When the (10-10) surface of MgAl [R-3m] (4.4 Å film) is calculated with PBE, the WF is 3.9 eV.

We ran PBE on the AgAu (11-20) surface [P-6m2] (7.3 Å film) (remark: doubtful) and found that its DOS within ~0.2 eV of E<sub>F</sub> is 0.351 states/eV per atom.

We ran PBE+D3(BJ) on an atomically thin sheet of Ga<sub>2</sub>TeSe [R3m] (2 layers) (remark: doubtful) and found that its E<sub>vac</sub> − E<sub>VBM</sub> is 4.8 eV.

When AuAg<sub>2</sub>Pt<sub>3</sub> [P4/mmm] is calculated with PBEsol, the cell volume per atom is 16 A^3/atom.

When a neutral Ge vacancy defect in B20 rhodium germanide (32-atom cell, Rh-rich) is calculated with r2SCAN, the E<sub>form</sub> is 0.8 eV.

When a neutral Pb vacancy defect in TaTiPb<sub>2</sub>O<sub>6</sub> [P4/mmm] (30-atom cell) is calculated with revPBE, the DOS within ~0.4 eV of E<sub>F</sub> is 0.150 states/eV per atom.

When an atomically thin sheet of Zr<sub>2</sub>Hf<sub>2</sub>Se<sub>5</sub>S<sub>3</sub> is calculated with PBE, the electron affinity is 5.2 eV.

When the MoW<sub>2</sub>Si<sub>6</sub> (110) surface [Fmmm] (3.9 Å film) is calculated with PBEsol, the DOS within ~0.2 eV of E<sub>F</sub> is 0.508 states/eV per atom.

We ran LDA on SnGe4Te5 [R3m] and found that its enthalpy of formation is -0.1 eV atom⁻¹.

We ran PBE on NiAs-type MnSb [P63/mmc] and found that its cell volume per atom is 20 A^3/atom. When it is measured, the volume is 21.57 Å³/atom (diffraction).

We ran LDA on an atomically thin sheet of B<sub>3</sub>P<sub>2</sub>N [Cmcm] (1 layer) and found that its electron affinity is 3.8 eV.

We ran MACE-MPA-0 (machine-learned potential) on the γ-copper(I) bromide (110) surface [F-43m] (10.1 Å film) and found that its surface energy σ is 0.1 J/m^2.

When a Cd atom occupying a Zn lattice site (next to 4 S) in Zn<sub>2</sub>SSe [P-4m2] (1 in 16) is calculated with PBEsol, the unit cell dimension a is 3.913 Å, the unit-cell edge length c is 11.03 Å, the ⟨d⟩ from the doped site to its 4 NNs is 2.501 Å and the ΔV/V (per-atom volumes) is 1.605 %.

We ran SCAN on a neutral As vacancy defect (site 3 of 3) in In<sub>6</sub>N<sub>2</sub>As<sub>3</sub>Sb [P3m1] (36-atom cell) (remark: doubtful) and found that its net μ<sub>spin</sub> per cell is 0.270 μB and its maximum local spin moment is 0.035 μB.

When a neutral In vacancy defect in chalcopyrite lithium indium telluride [I-42d] (32-atom cell) is calculated with PBE (remark: doubtful: the moment doesn't fit the electron count, so bands are partly filled on this k-mesh), the net μ<sub>spin</sub> per cell is 0.760 μB and the maximum local spin moment is 0.091 μB.

We ran PBEsol on a neutral As vacancy defect (site 4 of 4) in Ga<sub>3</sub>In<sub>2</sub>PAs<sub>4</sub> [Cm] (30-atom cell) and found that its avg. 1NN radial relaxation around the defect (+ outward, − inward) is -0.228 Å and its greatest distance moved by any host atom is 0.648 Å.